DFT results

Bi2CaHfLa2O4 (Amm2), pH: 7 by a Pourbaix diagram (r²SCAN, with tabulated energies of ions and oxides) → driving force to decompose in water at pH 7 and 1.23 V 1.78 eV per atom, share of its atoms other than O and H that dissolve or leave as gas at pH 7 and 1.23 V 50 %, volume of the solids with oxygen that it turns into at pH 7 and 1.23 V, over its own 0.6
AsRuSe (P2_1) by r²SCAN+rVV10 → shear modulus 102 GPa, Young's modulus 249 GPa